First-principles data

Formula, Space group, System, Functional, Remark, Result, experiment
GaAlAs₂, "Cm, monoclinic", "ordered, space group Cm", PET-MAD-S 1.6 (machine-learned potential), -, volume per atom 22.9 Å^3/atom, -
rock-salt PbTe, Fm-3m, +0.5% uniaxial strain along [001], PBE, -, volume per atom 35.5 Å^3/atom, "unstrained PbTe (Fm-3m): volume 33.61 Å³/atom (298 K, diffraction)"
ZrHfTi₂Si₄, "Pmmm, orthorhombic", -, r2SCAN, -, enthalpy of formation -0.48 eV atom⁻¹, -
Ni₃Sb, "P6₃/mmc, hexagonal", "(0001) biaxial strain, ε = +1%", PBEsol, -, wavenumber of the lowest-lying optical phonon at the Brillouin zone centre (negative if imaginary) 98.13 cm^-1, -
Ti₈BiO₇, "Cmmm, orthorhombic", "+2.4% biaxial strain parallel to (001), zero out-of-plane strain", PBE, -, magnetization M 0.05 Bohr magnetons per atom, -
molybdenum (Mo), "Fm-3m, cubic", -, PW91, doubtful: the cell is unstable against strain in DFT, C11 113.3 GPa; C12 309.0 GPa; C44 -21.14 GPa, -
Bi₂Br₃I₃, -, "2D form, in-plane uniaxial ε = +4.8%, ⊥ shortest lattice translation", PBE, -, strain energy 3.879 meV atom⁻¹; 2D uniaxial stress σ (positive in tension) 0.424 N/m, -
Li8SnO6, R-3, "+2% biaxial strain in the (10-10) plane, other dimensions held", PBEsol, -, electron effective mass 0.57 m_e, -
Sn₃GeSi₂N₈, "Pm, monoclinic", "(010) biaxial strain, ε = +1.5%", optB88-vdW, -, calculated band gap 1.01 eV, -
In₃TeSeS, "Cm, monoclinic", -, TPSS, -, mh* (harmonic average over directions) 0.264 m_e, -
wurtzite zinc selenide, "P6₃mc, hexagonal", "(0001) biaxial strain, ε = +1%", PBE, -, wavenumber of the lowest-lying optical phonon at the Brillouin zone centre (negative if imaginary) 49.87 cm^-1, -
Hf6BSn2, P-62m, -, PET-OMat-S (machine-learned potential), -, enthalpy of formation -0.37 eV atom⁻¹, -
MgSnSeTe, Ima2, -, r2SCAN, -, volume per atom 28.6 Å^3/atom, -
Cu₂H₂OS, "Pm, monoclinic", "(001) biaxial strain, ε = -0.8%", optB88-vdW, doubtful: it relaxed to a cell whose proportions differ from the given one's by over 8%, volume per atom 11.3 Å^3/atom, -
BaPbN2C2S2Cl2, Pm, -2.4% uniaxial strain along [010], PBEsol, -, cell length a 5.744 angstrom; lattice parameter b 4.318 angstrom; lattice constant c 8.717 angstrom; theoretical density 4.139 g/cm3; average nearest-neighbour interatomic distance 1.950 angstrom; smallest first-neighbour distance of sulfur 1.621 angstrom, -
Bi2FeAlO6, R3, -, SevenNet-0 (machine-learned potential), not the ground state, volume per atom 12.0 Å^3/atom, -
WTiSi2, Imm2, "+1% uniaxial strain along [001], other dimensions held", PBEsol, -, average DOS within approximately ±0.2 eV of the Fermi level 0.374 states/eV per atom; average band velocity magnitude at EF 5.012 10⁵ m/s; strain energy 0.952 meV atom⁻¹; uniaxial stress σ (positive in tension) 2.348 GPa, -
AsSbSeTe₂, -, "2D form, strained +6% along both in-plane axes", PBEsol, -, E_vac − E_CBM 5.17 eV, -
Zr2SiO3, P-6m2, -, PBEsol, -, enthalpy of formation -2.01 eV atom⁻¹, -
vanadium(V) oxide (V₂O₅), "I4/mmm, tetragonal", using the Ta₂O₅ cell parameters, PBEsol, -, magnetization M 0.00 Bohr magnetons per atom, -
Pb₂Hg₂SeTe₃, "Cm, monoclinic", under uniaxial strain of -1.2% in the [010] direction, SevenNet-0 (machine-learned potential), -, strain energy 0.295 meV atom⁻¹; uniaxial stress σ (positive in tension) -0.223 GPa, -
YInN₂, "R-3m, rhombohedral", -, PBEsol, -, mh* (harmonic average over directions) 0.616 m_e, -
Ge3SiO8, C2/m, -, PBE, -, volume per atom 9.3 Å^3/atom, -
MnF2, P42/mnm, on the lattice of NiF2, PBE, -, average nearest-neighbour interatomic distance 1.990 angstrom; average Mn-site bond length (6 nearest neighbors) 2.030 angstrom, -